First-principles data

According to DFT-PBEsol, MgSiO3 (space group R-3c) has a Hill shear modulus of 59.23 GPa, a Young's modulus (Voigt–Reuss–Hill average) of 150.2 GPa, an elastic stiffness c11 of 256.0 GPa, an elastic stiffness c12 of 91.09 GPa and an elastic stiffness c13 of 44.92 GPa. In the lab, MgSiO3 (perovskite) shows a shear modulus of 177 GPa (single crystal, aggregate average, Brillouin spectroscopy). In the lab, MgSiO3 (phase not stated) shows a Young's modulus of 90 GPa (ceramic).
At the PET-OMAD-S (machine-learned potential) level, LiIrAl2 (space group Fm-3m, #225) shows a Hill shear modulus of 55.00 GPa, a Young's modulus (Voigt–Reuss–Hill average) of 144.7 GPa, an elastic stiffness c11 of 158.8 GPa, an elastic stiffness c12 of 116.5 GPa, an elastic stiffness c44 of 102.1 GPa and a polycrystalline Poisson's ratio ν (Hill average) of 0.315.
At the PET-OMAD-S (machine-learned potential) level, ordered Li2Se0.75S0.25 (space group Pm-3m, #221) shows a shear sound speed (polycrystalline) of 3.116 km/s and a Debye temperature (elastic) of 399.3 K.
According to SCC-DFTB (tight binding), fcc Ag (-2% biaxial strain in the (001) plane) has a V/N of 19.2 Å³ per atom. Experimentally, unstrained Ag (Fm-3m) has a volume of 16.87 Å³/atom (diffraction).